DFT results

[DFT-HSE06] tetragonal Ir5Al4Ge (P4/mmm), [110] axis strained uniaxially by -2%: calculated band gap = 0.00 eV
[mBJ] cubic LiNbRhIn (F-43m): calculated band gap = 0.52 eV
[DFT-r2SCAN] rhombohedral BaSrAuGe (R3m): calculated band gap = 0.00 eV
[DFT-HSE06] cubic ScCo2Sn (Fm-3m), P = 10 GPa: calculated band gap = 0.00 eV
[HLE16] Rb2In2SiGe3O12 (P1), on the lattice of K2In2SiGe3O12: calculated band gap = 3.67 eV
[HISS+SOC] monoclinic Ga2S2Se (Cc): calculated band gap = 3.41 eV
[HISS+SOC] trigonal BaZn2N2 (P-3m1): calculated band gap = 2.21 eV
[SOGGA] 3R-CuAlO2: calculated band gap = 1.92 eV
[DFT-r2SCAN] TiNb2N3 (Cm): calculated band gap = 0.00 eV
[DFT-HSE06] tetragonal VPt2Ag (P4/mmm): calculated band gap = 0.00 eV
[DFT-HSE06] orthorhombic MnNiO2 (Cmmm) (remark: doubtful): calculated band gap = 1.09 eV
[rSCAN] tetragonal AlPS4 (I-4), under biaxial strain of +1.5% in the (001) plane, other dimensions fixed: calculated band gap = 2.84 eV
[DFT-PBEsol] monoclinic Sr2Tl3GaP4 (Cm) (remark: doubtful: it relaxed to a cell whose proportions differ from the given one's by over 8%): calculated band gap = 0.00 eV
[GLLB-SC] rutile GeO2 (P42/mnm), +1% biaxial strain in the (110) plane: calculated band gap = 3.27 eV; vs lab value: unstrained GeO2 (rutile, P42/mnm): band gap 4.68 eV
[HISS] rhombohedral Mo2Si3C5 (R3m), biaxial ε_∥ = -1%, (0001) plane: calculated band gap = 0.00 eV
[revPBE0+SOC] FrKF2 (R-3m): calculated band gap = 7.65 eV
[PBE0+SOC] SrCaNI (P-3m1), -0.5% biaxial strain in the (0001) plane: calculated band gap = 3.71 eV
[DFT-HSE06] orthorhombic Ca2Pd2Cu (Immm): calculated band gap = 0.00 eV
[WC] tetragonal W3Fe5 (P4/mmm): calculated band gap = 0.00 eV
[DFT-r2SCAN] cotunnite-type PbBr2, P = 4 GPa: calculated band gap = 3.56 eV; vs lab value: PbBr2 (Pnma) at ambient pressure: band gap 4.23 eV (from exciton spectrum)
[DFT-HSE06] orthorhombic Hg4SSe2Te (Cmmm): calculated band gap = 0.00 eV
[DFT-HSE06] trigonal InAlN2 (P3m1), uniaxial strain ∥ [0001]: +1.5%, transverse dimensions constant: calculated band gap = 1.62 eV; vs lab value: Al0.5In0.5N (alloy, wurtzite, P63mc): optical gap 2.56 eV (film, sputtered on sapphire, degenerate n-type 10^20-10^21 cm-3, Burstein-Moss shifted)
[PBEsol+SOC] Ru5Pb3 (Cmmm): calculated band gap = 0.00 eV
[HISS] triclinic NaSr2InI4Br2 (P1): calculated band gap = 4.19 eV
[r²SCAN+D3(BJ)] trigonal Hf2SnSe4Te2 (P3m1): calculated band gap = 0.00 eV
[r²SCAN+rVV10] mitrofanovite Pt3Te4: calculated band gap = 0.00 eV; vs lab value: band gap 0 eV (trigonal layered mitrofanovite, metallic, no gap)
[evGW0@r²SCAN] chalcopyrite ZnSnAs2, [001] axis strained uniaxially by -0.8%: calculated band gap = 0.64 eV; vs lab value: unstrained ZnSnAs2 (I-42d): band gap 0.7 eV (polycrystal, thermal gap from Arrhenius slope of high-temperature conductivity)
[SOGGA11] orthorhombic TiPtPd2 (Cmcm), fixed TiPtNi2 cell: calculated band gap = 0.00 eV
[DFT-HSE06] chalcopyrite MgSnP2, [110] axis strained uniaxially by +2.4%: calculated band gap = 2.00 eV
[DFT-HSE06] rutile HfO2 (P42/mnm), +1% biaxial strain in the (001) plane: calculated band gap = 5.54 eV; vs lab value: unstrained HfO2 (monoclinic, P21/c): band gap 5.8 eV
[optB88-vdW] BaSr2CaSe3S (Pm): calculated band gap = 2.32 eV
[r²SCANh] AgNCO (P21/m), -4.5% uniaxial strain along [100], other dimensions held: calculated band gap = 4.16 eV